[SevenNet-l3i5 (machine-learned potential)] CuInNi in Amm2, #38: formation energy = 0.0 eV per atom
[DFT (PBEsol)] Ga2S3 (gallium(III) sulfide) in Imm2, #44: elastic Debye temperature = 303.6 K
[HSE06 hybrid DFT] BiK2Li4Sb in Pmm2, #25, uniaxial [001] strain of -0.75%: calculated band gap = 1.1 eV
[DFT (PBEsol)] C7Si6Sn in I-4m2, #119: calculated band gap = 1.0 eV
[r2SCAN+D3(BJ)+SOC] Ag8AuCu3 in C2/m, #12: density of states within about 0.4 eV of the Fermi level = 0.249 states/eV per atom
[r2SCAN+D3(BJ)] CsRbAlInO4 in P2/m: volume = 15 Å³ per atom
[DFT (PBEsol)] Mg3ZnSe4 in P-43m: lowest optical phonon at the zone centre (negative if imaginary) = 70.59 cm⁻¹, mean electronic relative permittivity = 5.296, mean lattice thermal conductivity at 300 K = 12.21 W/(m K), mean lattice thermal conductivity at 300 K with a single isotope of each element = 12.81 W/(m K), long-wavelength refractive index (mean over directions) = 2.301, birefringence (extraordinary less ordinary index) = 0.000
[DFT-LDA] In2AlGaSe6 in P1, at 6 GPa: calculated smallest direct gap = 0.945 eV
[DFT (PBEsol)] BiLaNa2Se4 in P2/m, #10: lowest optical phonon at the zone centre (negative if imaginary) = 47.01 cm⁻¹, mean electronic relative permittivity = 7.853, long-wavelength refractive index (mean over directions) = 2.802
[vdW-DF-cx] ordered Mg0.5Hg0.5SnP2 in I-4, #82, uniaxial [001] strain of +1.6%, laterally clamped: energy relative to the unstrained cell = 1.734 meV/atom, uniaxial stress, positive in tension = 1.340 GPa
[DFT (PBEsol)] MgO2Sr in P4/nmm, #129: static dielectric constant = 22
[HSE06 hybrid DFT] monoclinic HfO2 in P21/c, +2% biaxial strain in the (010) plane, other dimensions held: calculated smallest direct gap = 5.763 eV [experiment: unstrained HfO2 (monoclinic, P21/c): smallest direct gap = 5.61 eV (powder, 300 K, diffuse reflectance)]
[HSE12] CdSeSn4Te4 in R3m, #160, at the lattice parameters of Sn4GeSeTe4: calculated smallest direct gap = 0.487 eV
[DFT (PBEsol)] LiScAlBiO6 in R3 (remark: without LO-TO splitting): highest zone-center phonon frequency = 669 cm⁻¹
[PET-OMAD-S (machine-learned potential)] Ba2FInO3 in P4/nmm, #129, biaxially strained by -2% in the (001) plane: volume = 17 Å³ per atom
[AM05] PtW5 in Cmmm, #65: density of states within about 0.2 eV of the Fermi level = 0.875 states/eV per atom